* LuMn3NiB [P6/mmm]: DFT (PBE) largest spin moment on one atom 2.030 μB
* paraelectric hexagonal YMnO3 [P63/mmc], +2% biaxial strain in the (10-10) plane: LDA+U largest spin moment on one atom 3.859 μB [observed: unstrained YMnO3 (hexagonal, P63cm): ordered moment 2.9 μB (for Mn, 30 K, neutron powder diffraction)]
* RuFeO2F2 [No. 15]: DFT (r2SCAN) largest spin moment on one atom 4.170 μB
* Ag2VO2F [No. 2]: PBE+U largest spin moment on one atom 1.880 μB